Computed values

trigonal Se, +3% axial strain along [0001] at fixed cross-section by r2SCANh => calculated direct gap Eg,dir 1.447 eV [observed: unstrained Se (P3221): smallest direct gap 1.95 eV (at an unstated temperature)]
Mg5 Sb4 Sr1 in #164 by r2SCAN0 => calculated direct gap Eg,dir 2.744 eV
F3 K1 Rb2 in #139 by DD-r2SCANH => calculated direct gap Eg,dir 9.125 eV
Si in #11, at 8 GPa by DFT-HSE06 => calculated direct gap Eg,dir 0.733 eV [observed: Si (Fd-3m) at ambient pressure: smallest direct gap 3.5 eV (approximate value)]
CsRbK2Cd4As4 in C2/m, -1.2% uniaxial strain along [001] by LC-ωPBE => calculated direct gap Eg,dir 5.272 eV
Cd5 S1 Se1 Te3 in #160, +1.6% axial strain along [0001] at fixed cross-section by r2SCAN+rVV10 => calculated direct gap Eg,dir 0.461 eV
S2 Sn1 Zn1 in #160, +1.5% (0001) biaxial strain by LC-ωPBE => calculated direct gap Eg,dir 5.947 eV
Cs3 Cu2 P2 Rb1 in #6, -3.6% (100) biaxial strain by DD-RSH-CAM => calculated direct gap Eg,dir 2.160 eV
Ag1 Cs1 O2 in #15, with the lattice vectors of RbAgO2 by DFT-r2SCAN => calculated direct gap Eg,dir 1.720 eV
Nb1 O8 Si2 Y1 in #119 by DFT (LDA) => calculated direct gap Eg,dir 3.000 eV
half-Heusler LiZnAs in #216, uniaxial strain ε = -1% along [110] by DFT-HSE06 => calculated direct gap Eg,dir 1.607 eV [observed: unstrained LiZnAs (F-43m): band gap 1.5 eV (direct)]
stannite Cu2ZnGeTe4, uniaxial strain ε = -4.5% along [110] by HISS => calculated direct gap Eg,dir 0.780 eV, strain energy Es 14.01 meV/atom, stress along the uniaxial loading direction (positive for tension) -3.855 GPa
Cd4 S3 Se1 in #25 by DFT-PBEsol => calculated direct gap Eg,dir 0.797 eV
Pt1 S2 Se1 Sn1 Te1 in #12, +2.4% axial strain along [010] at fixed cross-section by HSE06+D3(BJ) => calculated direct gap Eg,dir 1.107 eV
Cs1 Na1 O4 Se1 in #82 by r2SCAN+D3(BJ) => calculated direct gap Eg,dir 4.699 eV
Cu2 S3 Si1 in #44 by optB88-vdW (remark: doubtful: the gap is so narrow that the bands may be crossed or inverted) => calculated direct gap Eg,dir 0.149 eV [observed: Cu2 S3 Si1 (Cc): band gap 2.56 eV (powder)]